Calculated properties

CdZn₃Mg₄Te₈ (space group No. 160) by PBE+D4 → electron band mass 0.10 mₑ
NbTaO₅ (space group No. 11), (010)-oriented surface, 5.8 Å film by DFT (PBE) → γ_surf 0.61 J/m^2
NbIrSi (space group Pnma), (100) surface, 6.4 Å film by MACE-MPA-0 (machine-learned potential) → γ_surf 2.93 J/m^2
anatase titania (space group No. 141), (110)-oriented surface, 6.7 Å film by DFT (PBE) (remark: doubtful: it includes the strain energy of another functional's geometry) → γ_surf 1.21 J/m^2; vs experiment: TiO2 (anatase, I41/amd): mean surface energy 0.74 J/m² (anhydrous surface)
PdAs2 (space group Pa-3) by DFT-LDA → lattice parameter a 5.950 Å, density 8.081 g/cm^3, mean distance to the closest neighbouring atom 2.444 Å, shortest interatomic contact 2.426 Å; vs experiment: a = 5.983 Å (X-ray diffraction), density 7.93 g/cm³ (pyrite, single crystal, calculated from the measured unit cell)
Ru₂ZrHfSb₂ (space group No. 160), (112̄0)-oriented surface, 8.8 Å film by DFT (PBE) → work function φ 3.70 eV
molybdenum dioxide, isolated sheet by optB88-vdW → E_vac − E_VBM 7.18 eV
BiAgKCsI₂Br₄ (space group No. 119) by PET-OMAD-S (machine-learned potential) → mean atomic volume 37.1 Å³ per atom
cubic zirconium mononitride, F_N center, 1 in 16 by DFT (PBE) → lattice parameter a 4.604 Å, mean dopant-site bond length (CN = 6) 2.489 Å, per-atom volume change ΔV/V0 1.283 %
Sc5Cl8 (space group C2/m), sheet, 2 layers by PBE+D3(BJ) → electronic density of states near the Fermi level (within about 0.2 eV) 0.427 states/eV per atom
2H-Si₀.₅Ge₀.₅, C_Ge center, 1 in 24 by MS2 (remark: doubtful: it includes the strain energy of another functional's geometry) → substitution energy E_sub 1.43 eV
NbBiTe₄ (space group No. 74), (110)-oriented surface, 11.4 Å film by hybrid DFT (HSE06) → calculated Eg 0.00 eV
GaAlInScO₆ (space group No. 146) by DFT (PBEsol) → compression modulus 184 GPa
epsilon-SnAg₃ by DFT (PBE) → electronic density of states near the Fermi level (within about 0.2 eV) 0.254 states/eV per atom
In₂Sr (space group No. 194) by DFT (PBE) → electronic density of states near the Fermi level (within about 0.2 eV) 0.145 states/eV per atom
zinc metatitanate (space group No. 33), (010)-oriented surface, 7.6 Å film by DFT (PBE) → mean distance to the closest neighbouring atom 1.875 Å, distance between the top and bottom atomic planes of the slab 7.361 Å, shortest interatomic contact 1.763 Å
In₃PAs₂ (space group No. 20), (110)-oriented surface, 11.4 Å film by SevenNet-0 (machine-learned potential) → γ_surf 0.59 J/m^2
wurtzite zinc telluride (space group No. 186), (112̄0)-oriented surface, 10.7 Å film by AM05 → γ_surf 0.27 J/m^2; vs experiment: ZnTe (F-43m): surface energy 0.56 J/m² ((110) face, fracture energy, fracture experiments)
cubic stannic oxide (space group No. 205), Fe_Sn center, 1 in 8 by DFT (PBE) → lattice parameter a 5.114 Å, mean dopant-site bond length (CN = 6) 1.960 Å, per-atom volume change ΔV/V0 -3.208 %
BiInBa₂ (space group No. 38), (010)-oriented surface, 10.6 Å film by DFT (PBE) → γ_surf 0.55 J/m^2
GeBi₃SbSe₇ (space group No. 156), neutral Ge_Se center (site 7 of 7), 36-atom cell by r2SCAN0 → calculated max. energy gap near EF 0.704 eV, calculated highest occupied to lowest unoccupied eigenvalue gap 0.704 eV
ordered Ta₀.₅Nb₀.₅N (space group No. 187) by DFT (PBE) → c13 166.6 GPa, c33 637.2 GPa, c44 204.9 GPa
RuNi₂CoSi₈ (space group No. 123) by MS2 (remark: doubtful: it includes the strain energy of another functional's geometry) → mixing energy relative to Ni₃RuSi₈ and Co₃RuSi₈ in the Pm3̄m structure -13.23 meV atom⁻¹
InAl3 (space group P63/mmc) by AM05 (remark: doubtful: it includes the strain energy of another functional's geometry) → formation enthalpy 0.17 eV per atom